DFT results

With DFT (PBEsol), we obtain for trigonal Ag₃AsLi₃P [P3m1, #156] (+1% strain along [0001], no Poisson relaxation) an average distance from each atom to its closest neighbor of 2.583 Å, a shortest Ag nearest-neighbour distance of 2.536 Å and a first-shell Ag bond distance (max.) of 2.954 Å. Calculations on spinel CdAl2O4 [Fd-3m] (+1.6% uniaxial strain along [001]) with DFT (PBEsol) yield an effective mass of electrons of 0.30 m_e. Calculations on orthorhombic CN₃Nb₃V [Pmm2, #25] (+2% uniaxial deformation along [010]) with DFT (PBE) yield a first-shell Nb bond distance (max.) of 2.259 Å and a mean lateral strain ε_lat of -0.386 %. With DFT (r2SCAN), we obtain for tetragonal ordered Si₀.₅Ge₀.₅ [I4̄m2, #119] a DOS within ~0.2 eV of EF of 0.339 states/eV per atom and an average band velocity magnitude at EF of 13.71 10⁵ m/s. With DFT (PBEsol), we obtain for tetragonal S₂SeZn₃ [I4̄m2, #119] ((001) biaxial strain, ε = -1.5%) an effective mass of electrons of 0.14 m_e. Calculations on MnFe [P4/nmm] (+1.5% biaxial strain in the (001) plane) with DFT-LDA yield a DOS within ~0.2 eV of EF of 1.523 states/eV per atom, an average band velocity magnitude at EF of 1.763 10⁵ m/s, a spin polarisation of the electronic states near the Fermi level of 45.84 % and a highest spin magnetic moment among all atomic sites of 2.069 μ_B. With DFT-LDA, we obtain for kalsilite AlKO₄Si [P31c, #159] an effective mass of electrons of 0.48 m_e. Calculations on sinoite (disilicon dinitride oxide) (-2% uniaxial deformation along [100]) with PBE0@PBE yield a calculated Eg of 7.5 eV. With DFT (PBEsol), we obtain for orthorhombic ordered ZnS₀.₅Se₀.₅ [Pmn2₁, #31] a static dielectric constant ε0 of 9. With DFT (PBEsol), we obtain for tetragonal Sb₂SiZn [P4/mmm, #123] an average band velocity magnitude at EF of 10.46 10⁵ m/s. Calculations on elpasolite-type AgCs₂F₆In (-1.5% uniaxial deformation along [001]) with GLLB-SC yield a calculated Eg of 5.0 eV. Calculations on cubic RhRu₃ [Pm3̄m, #221] with DFT (PBEsol) yield a length of lattice vector a of 3.769 Å, a ρ_calc of 12.59 g/cc, an average distance from each atom to its closest neighbor of 2.665 Å, a shortest Ru nearest-neighbour distance of 2.665 Å and a first-shell Ru bond distance (max.) of 2.665 Å. Calculations on ScBiO2Te [I4mm] with GW (G0W0 from PBE) yield a calculated smallest valence-to-conduction band gap at the same k-point of 2.239 eV. With DFT (PBEsol), we obtain for InGaSc2N4 [Pm] a cell volume per atom of 14 Å3/atom. With rev-vdW-DF2, we obtain for orthorhombic mercury sulfide (HgS) [Cmcm, #63] (in the unit cell of PbS) (remark: doubtful) a DOS within ~0.2 eV of EF of 0.180 states/eV per atom. With GLLB-SC, we obtain for a sheet of W2MoSe6 (on the lattice of W2MoS6) a direction-averaged hole mass mh (harmonic mean) of 0.592 m_e. With PBE+D3(BJ), we obtain for monoclinic S₃SeSnV [P2₁/m, #11] (+1.5% uniaxial deformation along [001]) a DOS within ~0.4 eV of EF of 0.570 states/eV per atom, a spin polarisation of the electronic states near the Fermi level of 47.46 %, a highest spin magnetic moment among all atomic sites of 0.825 μ_B, a strain energy of 0.373 meV atom⁻¹ and a uniaxial stress (+ tensile, − compressive) of 0.351 GPa. With DFT (PBEsol), we obtain for tetragonal Mg₂O₂PSc [I4/mmm, #139] (at a pressure of 16 GPa) a DOS within ~0.2 eV of EF of 0.019 states/eV per atom. Calculations on TaSi5C6 [Pm] with DFT (PBE) yield a heat of formation of -0.1 eV per atom. Calculations on MnZnTe2 [P-3m1] with DFT (PBE) (remark: not the ground state) yield a DOS within ~0.2 eV of EF of 0.414 states/eV per atom, an average band velocity magnitude at EF of 3.954 10⁵ m/s, a spin polarisation of the electronic states near the Fermi level of 6.19 % and a highest spin magnetic moment among all atomic sites of 4.158 μ_B. Calculations on WSTe [P-6m2] (+3.6% uniaxial strain along [11-20]) with MACE-MPA-0+D3(BJ) (machine-learned potential) yield a cell volume per atom of 22 Å3/atom. With DFT (PBE), we obtain for CrNbN2 [P-6m2] (spins ferromagnetic) a net magnetic moment μ of 0.2 μB per atom. With DFT (PBEsol), we obtain for cubic cobalt monogermanide (CoGe) [Pm3̄m, #221] a Debye temperature from elastic constants of 279.0 K. When CoGe (P213) is measured, the Debye temperature is 403 K (calorimetric, T^3 term of the low-temperature heat capacity). With DFT (PBE), we obtain for tetragonal GeMoSi [I4mm, #107] a cell volume per atom of 14 Å3/atom.